DFT results

In experiments on unstrained H2CoO2 (P-3m1), a = 3.173, c = 4.64 Å (powder, X-ray diffraction). In experiments on unstrained H2CoO2 (β, C6 type, P-3m1), the density is 3.81 g/cm³.
Q: What does r2SCAN+rVV10 give for brucite-type H₂CoO₂ (+1.6% biaxial strain in the (0001) plane)?
A: The cell length a is 3.170 Å, the unit cell dimension c is 4.451 Å, the theoretical density is 3.985 g/cm3, the mean NN distance is 1.195 Å, the smallest first-neighbour distance of oxygen is 0.969 Å and the first-shell O bond distance (max.) is 0.969 Å.

Q: What does GGA-PBEsol give for SnSi3O8 [C2]?
A: The cell length a is 7.218 Å, the cell parameter along the b axis is 7.180 Å, the unit cell dimension c is 7.238 Å, the theoretical density is 2.930 g/cm3, the mean NN distance is 1.651 Å and the conventional unit cell angle β is 90.40 deg.

Experimentally, unstrained TiO2 (rutile, P42/mnm) has a = 4.593, c = 2.961 Å and a density of 4.1 g/cm³ (powder).
Q: What does LDA give for rutile titanium dioxide (+3% biaxial strain in the (110) plane)?
A: The cell length a is 4.599 Å, the unit cell dimension c is 3.011 Å, the theoretical density is 4.169 g/cm3, the mean NN distance is 1.959 Å, the smallest first-neighbour distance of oxygen is 1.947 Å and the first-shell O bond distance (max.) is 2.027 Å.

Q: What does GGA-PBEsol give for ordered Sn₀.₂₅Ge₀.₅Si₀.₂₅O₂ [Pm, no. 6] (-3% uniaxial strain along [010])?
A: The cell length a is 4.482 Å, the cell parameter along the b axis is 2.835 Å, the unit cell dimension c is 9.055 Å, the theoretical density is 6.062 g/cm3, the mean NN distance is 1.856 Å and the smallest first-neighbour distance of silicon is 1.788 Å.

Task: estimate the GGA-PBEsol result for LiSbS2 [R3m].
Answer: cell length a 4.528 Å, unit cell dimension c 16.53 Å, theoretical density 3.273 g/cm3, mean NN distance 2.425 Å and minimum distance from Li to any other atom 2.463 Å

Task: estimate the GGA-PBE result for the scandium indium oxide ScInO₃ [R3c, no. 161].
Answer: cell length a 5.459 Å, unit cell dimension c 14.62 Å, theoretical density 5.488 g/cm3, mean NN distance 2.091 Å, smallest first-neighbour distance of scandium 2.076 Å and first-shell Sc bond distance (max.) 2.220 Å

Experiment gives SiC (P63mc) a = 3.073, c = 10.053 Å (4H, 300 K, X-ray diffraction) and a density of 3.2 g/cm³ (4H).
Task: estimate the GGA-PBE result for 4H-silicon carbide (started as P63mc).
Answer: cell length a 3.099 Å, unit cell dimension c 10.14 Å, theoretical density 3.157 g/cm3, mean NN distance 1.897 Å and minimum distance from Si to any other atom 1.896 Å

Task: estimate the GGA-PBE result for the platinum palladium silicide PtPdSi₂ [Pmc2₁, no. 26] (+0.75% uniaxial strain along [010]).
Answer: cell length a 3.538 Å, cell parameter along the b axis 6.126 Å, unit cell dimension c 5.629 Å, theoretical density 9.737 g/cm3, mean NN distance 2.449 Å and smallest first-neighbour distance of silicon 2.429 Å

Q: What does GGA-PBEsol give for C8 Pb1 Si7 [P3m1, no. 156]?
A: The cell length a is 3.148 Å, the unit cell dimension c is 20.83 Å, the theoretical density is 4.643 g/cm3, the mean NN distance is 1.899 Å, the smallest first-neighbour distance of lead is 2.116 Å and the first-shell Pb bond distance (max.) is 2.285 Å.

Task: estimate the GGA-PBEsol result for K2SnGeCl6 [P4/mmm].
Answer: cell length a 5.331 Å, unit cell dimension c 10.67 Å, theoretical density 2.641 g/cm3, mean NN distance 2.825 Å, smallest first-neighbour distance of chlorine 2.560 Å and first-shell Cl bond distance (max.) 2.773 Å

Task: estimate the rev-vdW-DF2 result for the molybdenum vanadium sulfide MoVS₄ [P6̄m2, no. 187] (+1% biaxial strain in the (0001) plane).
Answer: cell length a 3.196 Å, unit cell dimension c 12.02 Å, theoretical density 4.296 g/cm3, mean NN distance 2.388 Å, smallest first-neighbour distance of vanadium 2.361 Å and first-shell V bond distance (max.) 2.361 Å

Q: What does rev-vdW-DF2 give for PbSiAsSb [R3m]?
A: The cell length a is 4.127 Å, the unit cell dimension c is 27.25 Å, the theoretical density is 5.354 g/cm3 and the mean NN distance is 2.532 Å.

Q: What does GGA-PBEsol give for ordered In₀.₇₅Al₀.₂₅P₀.₅As₀.₅ [Cm, no. 8]?
A: The cell length a is 13.74 Å, the cell parameter along the b axis is 4.163 Å, the unit cell dimension c is 7.197 Å, the theoretical density is 4.775 g/cm3, the mean NN distance is 2.483 Å and the conventional unit cell angle β is 99.93 deg.

Task: estimate the GGA-PBE result for ordered W₀.₇₅Mo₀.₂₅N [Pmm2, no. 25] (-0.8% biaxial strain in the (100) plane).
Answer: cell length a 2.888 Å, cell parameter along the b axis 5.747 Å, unit cell dimension c 4.935 Å, theoretical density 14.26 g/cm3, mean NN distance 2.173 Å and smallest first-neighbour distance of tungsten 2.143 Å

Q: What does GGA-PBE give for K2AuInI6 [P4/mmm] (at 4 GPa)?
A: The cell length a is 5.676 Å, the unit cell dimension c is 11.39 Å, the theoretical density is 5.213 g/cm3, the mean NN distance is 3.033 Å, the smallest first-neighbour distance of gold is 2.838 Å and the first-shell Au bond distance (max.) is 2.865 Å.

Task: estimate the GGA-PBE result for Y3TlZnP4 [P-43m] (at 3 GPa).
Answer: cell length a 6.344 Å, theoretical density 4.296 g/cm3, mean NN distance 2.610 Å, smallest first-neighbour distance of zinc 2.494 Å, first-shell Zn bond distance (max.) 2.494 Å and volume change -6.516 %

Q: What does GGA-PBE give for Hf3ZrO8 [Amm2] (+0.5% uniaxial strain along [001])?
A: The cell length a is 3.596 Å, the cell parameter along the b axis is 7.189 Å, the unit cell dimension c is 10.54 Å, the theoretical density is 9.201 g/cm3, the mean NN distance is 2.064 Å and the smallest first-neighbour distance of oxygen is 2.059 Å.

Experimentally, FeNi (tetrataenite, P4/mmm) has a density of 8.275 g/cm³ (calculated from cell).
Task: estimate the GGA-PBEsol result for the Fe-Ni compound FeNi [Pm3̄m, no. 221].
Answer: cell length a 2.807 Å, theoretical density 8.604 g/cm3, mean NN distance 2.431 Å and minimum distance from Ni to any other atom 2.431 Å

Q: What does PBE+D3(BJ) give for Mo1 Re1 S2 Se2 [P6̄m2, no. 187]?
A: The cell length a is 3.150 Å, the unit cell dimension c is 12.52 Å, the theoretical density is 7.781 g/cm3, the mean NN distance is 2.468 Å, the smallest first-neighbour distance of selenium is 2.533 Å and the first-shell Se bond distance (max.) is 2.533 Å.

Q: What does GGA-PBE give for ordered Ga₀.₅Al₁.₅BN₃ [P3m1, no. 156]?
A: The cell length a is 2.984 Å, the unit cell dimension c is 14.51 Å, the theoretical density is 3.803 g/cm3 and the mean NN distance is 1.736 Å.

Q: What does GGA-PBEsol give for ScVAs2 [R-3m] (-1.6% biaxial strain in the (0001) plane)?
A: The cell length a is 3.661 Å, the unit cell dimension c is 18.02 Å, the theoretical density is 5.853 g/cm3, the mean NN distance is 2.558 Å, the smallest first-neighbour distance of vanadium is 2.521 Å and the first-shell V bond distance (max.) is 2.521 Å.

Q: What does GGA-PBE give for the lead cadmium selenide PbCd₄Se₅ [Imm2, no. 44] (-0.75% biaxial strain in the (010) plane)?
A: The cell length a is 4.393 Å, the cell parameter along the b axis is 23.01 Å, the unit cell dimension c is 6.248 Å, the theoretical density is 5.531 g/cm3, the mean NN distance is 2.707 Å and the smallest first-neighbour distance of selenium is 2.673 Å.

Experimentally, unstrained LiPF6 (R-3) has a density of 2.84 g/cm³. Experimentally, unstrained LiPF6 (rhombohedral, hexagonal axes, R-3) has a = 4.932, c = 12.65 Å.
Q: What does GGA-PBE give for LiPF6 [R-3] (+2% biaxial strain in the (0001) plane)?
A: The cell length a is 5.168 Å, the unit cell dimension c is 12.71 Å, the theoretical density is 2.574 g/cm3, the mean NN distance is 1.690 Å, the smallest first-neighbour distance of phosphorus is 1.633 Å and the first-shell P bond distance (max.) is 1.633 Å.

Q: What does GGA-PBE give for Mn2STe [P21/m] (-1.6% uniaxial strain along [001])?
A: The cell length a is 6.690 Å, the cell parameter along the b axis is 3.835 Å, the unit cell dimension c is 6.616 Å, the theoretical density is 5.605 g/cm3, the mean NN distance is 2.623 Å and the smallest first-neighbour distance of manganese is 2.554 Å.